PdF3 (P321) / GGA-PBEsol / volume: 14.9 Å³ per atom [lab value: volume 13.03 Å³/atom (diffraction)]
IrAsTe (P213), neutral Ir-on-As antisite, 48-atom cell / r²SCAN / computed widest gap near the Fermi level: 1.072 eV / computed gap between filled and empty levels: 1.072 eV
Mg5Pd4Sn (P4/mmm), (1 1 0) facet, 6.6 Å thick / HSE06 / work function: 4.08 eV
Pd2AuSn4 (R-3m), (10-11) facet, 7.5 Å thick / r²SCAN / work function: 4.35 eV
ordered Ga0.75Al0.25N (Pmm2), Si_N defect (next to 1 Al and 3 Ga), sublattice concentration 1/16 / HSE06 (remark: doubtful) / computed widest gap near the Fermi level: 0.845 eV [lab value: Ga0.75Al0.25N (alloy, P63mc): band gap 3.95 eV (film, 106 nm, 300 K, spectroscopic ellipsometry)]
Ag4CuS2 (R-3m) / LDA (remark: doubtful: it includes the strain energy of another functional's geometry) / energy of formation: -0.01 eV per atom
Pd2NiF8 (C2/m), (1 0 0) facet, 8.9 Å thick / SOGGA (remark: not the ground state; doubtful: it includes the strain energy of another functional's geometry) / surface energy: 0.82 J/m²
Al6PAs3Sb2 (Pm), neutral P-on-As antisite (site 1 of 3), 24-atom cell, from the pure elements / GGA-PBEsol / defect formation energy: -0.20 eV
TiPt2CuAl2 (P2/m), (110) surface, 7.5 Å film / GGA-PBEsol / density of states within about 0.2 eV of the Fermi level: 0.688 states/eV per atom
MgTiIrGa (F-43m), (1 1 0) facet, 10.9 Å thick / r²SCAN / surface energy: 1.77 J/m²
rubidium hexabromotellurate(IV) (I4/m), I_Br defect (1-fold site), sublattice concentration 1/24 / r²SCAN / substitution energy: 0.45 eV
Mo2Ru5 (R-3m), (10-11) facet, 9.3 Å thick / EV93 / work function: 3.87 eV
In4GaTe3Se2 (R-3m) / HISS (remark: doubtful) / density of states within about 0.2 eV of the Fermi level: 0.385 states/eV per atom
CrCuAl2 (P4/mmm), Fe_Cr defect, sublattice concentration 1/8 / r²SCAN (remark: doubtful) / substitution energy: -0.35 eV
Sr2LaTe3, (11-20) film, about 9 Å thick ({110} on the underlying cubic axes), with Pb for the outermost Sr / r²SCAN / electron affinity: 3.56 eV
ordered Sn0.375Ge0.5625Si0.0625 (Cm), neutral V_Ge defect (site 9 of 9), 32-atom cell, chemical potentials of the pure elements / HSE06 (remark: doubtful: it includes the strain energy of another functional's geometry) / defect formation energy: 2.21 eV